BrCl2K [R-3m], sheared by +3% between the [1-100] and [0001] axes
functional: vdW-DF2
strain energy per atom: -0.088 meV atom⁻¹
shearing stress: -0.034 GPa

Mo2S7SeW2 [P3m1], -1.5% isotropic strain within the (0001) plane
functional: HSE06+D3(BJ)
lowest zone-center optical phonon frequency (negative if imaginary): 24.91 1/cm

CoCu5 [P2/m]
functional: r²SCAN+rVV10
density of states N(E) averaged over approximately E_F ± 0.4 eV: 0.383 states/eV per atom
spin polarization near the Fermi level: -21.75 %
maximum site-projected spin moment: 1.855 μ_B

Al3InSb4 [I-42m]
functional: HSE06
calculated band gap: 1.6 eV

K2TeI6 [Fm-3m]
functional: r²SCAN+D3(BJ)-ATM
lowest zone-center optical phonon frequency (negative if imaginary): -31.38 1/cm
⟨ε_∞⟩: 5.205
static refractive index n(0) averaged over directions: 2.281
birefringence Δn (n_e − n_o): 0.000

LaRhSi3 [I4mm]
functional: PBEsol
remark: without LO-TO splitting
ω_max(Γ): 368 1/cm

chalcopyrite copper aluminum ditelluride, -2.4% isotropic strain within the (001) plane
functional: optB86b-vdW+U
calculated band gap: 1.5 eV
experiment: unstrained CuAlTe2 (I-42d): band gap = 2.06 eV (approximate)

aluminum arsenate [I41/amd]
functional: PBEsol
volume: 10 Å³/atom
experiment: AlAsO4 (P3121): volume = 13.61 Å³/atom (173 K, diffraction)

2H-NbSe2 [P63/mmc], +1.5% shear strain between [1-100] and [0001]
functional: rVV10
calculated band gap: 0.0 eV
experiment: unstrained NbSe2 (P63/mmc): band gap = 0 eV (a metal, no gap)

Co3Ni2RuSc6 [I4mm]
functional: SevenNet-l3i5 (machine-learned potential)
Hill-averaged shear modulus G_H: 34.53 GPa
isotropic Young's modulus in the Voigt–Reuss–Hill (VRH) scheme: 94.72 GPa
highest Γ-point phonon frequency of the simulation cell: 278.8 1/cm
ΔE_mix vs. P4/mmm Sc3Ru2Ni and P4/mmm Sc3Co2Ni: -15.42 meV atom⁻¹
Hill-averaged Poisson ratio: 0.371
polycrystalline longitudinal sound velocity: 5.372 km s⁻¹

L12 GeMn3, +1% isotropic strain within the (001) plane
functional: PBEsol+SOC
density of states N(E) averaged over approximately E_F ± 0.2 eV: 1.182 states/eV per atom
maximum site-projected spin moment: 2.367 μ_B
maximum on-site orbital magnetic moment (absolute value): 0.017 μ_B
experiment: unstrained GeMn3 (Pm-3m): ordered moment = 0.87 μB (powder, for Mn, saturation magnetisation per Mn)

CrF6Pb [R-3]
functional: PBEsol
mean nearest-neighbour (NN) spacing: 1.905 Å
mean Cr-site bond distance (CN = 6): 1.827 Å

BiLaO6Zr [P312], at the lattice parameters of LaZrSbO6
functional: r²SCAN+D3(BJ)-ATM
static ε_r: 19

Cd3Mg3Se5Te [P3m1]
functional: TASK
calculated E_g (direct): 2.365 eV

CHf3N3Ti [P4mm]
functional: PBEsol
elastic stiffness coefficient c33: 579.0 GPa
elastic stiffness coefficient c44: 151.6 GPa
Hill-averaged Poisson ratio: 0.224
polycrystalline longitudinal sound velocity: 6.573 km s⁻¹
polycrystalline shear wave velocity: 3.922 km s⁻¹
Debye characteristic temperature from elastic data: 578.1 K

AuOScSe [Cmme]
functional: HSE06
calculated E_g (direct): 0.698 eV
hole conductivity effective mass (directional harmonic mean): 0.202 m₀

MgSe3Te2Zn4 [Cm], -1% isotropic strain within the (001) plane
functional: PET-MAD-S 1.6 (machine-learned potential)
volume: 25 Å³/atom

Cs2Se4SrZn2 [C2/m]
functional: r2SCAN
average Se nearest-neighbor distance: 2.469 Å

CsF6FrPb2 [Fm-3m]
functional: PET-MAD-S 1.6+D3(BJ) (machine-learned potential)
ΔE_f: -2.8 eV/atom

NiTa5 [C2/m]
functional: HSE12s
density of states N(E) averaged over approximately E_F ± 0.2 eV: 0.605 states/eV per atom

AlGaO2 [R-3m], ε = +2.4% along [1-100], all other strain components zero
functional: HSE06
remark: doubtful
calculated band gap: 0.6 eV

C4HfTi3 [Cmmm]
functional: GFN1-xTB (tight binding)
remark: without LO-TO splitting
ω_max(Γ): 662 1/cm

AgAuSe2Sr2Te4Y2 [Amm2]
functional: r²SCAN+D3(BJ)-ATM
hole conductivity effective mass (directional harmonic mean): 0.317 m₀
ΔE_mix vs. Cmcm SrYAuSeTe2 and Cmcm SrYAgSeTe2: -0.503 meV atom⁻¹

In2O3S3Si2 [P1]
functional: PBEsol
remark: without LO-TO splitting
ω_max(Γ): 853 1/cm